| crystal | symmetry | system | functional | result | lab value |
|---|---|---|---|---|---|
| Sn2Si3 | Imm2 | - | r²SCAN | unit cell dimension a 4.141 angstrom; unit cell dimension b 4.173 angstrom; lattice parameter c 29.60 angstrom; D_calc 4.178 g/cm³; avg. NN distance rNN 2.518 angstrom; d_min(Si–first shell) 2.426 angstrom | - |
| HfScAu8Zn2 | P-1 | - | r²SCAN | unit cell dimension a 4.997 angstrom; unit cell dimension b 6.990 angstrom; lattice parameter c 7.115 angstrom; D_calc 15.30 g/cm³; avg. NN distance rNN 2.772 angstrom; d_min(Zn–first shell) 2.698 angstrom | - |
| BeZnTe2 | Pmn21 | -1.2% uniaxial strain along [001] | r²SCAN | unit cell dimension a 4.171 angstrom; unit cell dimension b 8.370 angstrom; lattice parameter c 5.812 angstrom; D_calc 5.395 g/cm³; avg. NN distance rNN 2.489 angstrom; d_min(Be–first shell) 2.443 angstrom | - |
| YPb2 | Cmcm | +1.5% biaxial strain in the (100) plane | r²SCAN | unit cell dimension a 4.470 angstrom; unit cell dimension b 17.07 angstrom; lattice parameter c 4.562 angstrom; D_calc 9.607 g/cm³; avg. NN distance rNN 3.206 angstrom; d_min(Y–first shell) 3.242 angstrom | YPb2 (Cmcm): a = 4.55, b = 16.46, c = 4.45 Å (diffraction, on the paper's own axes) |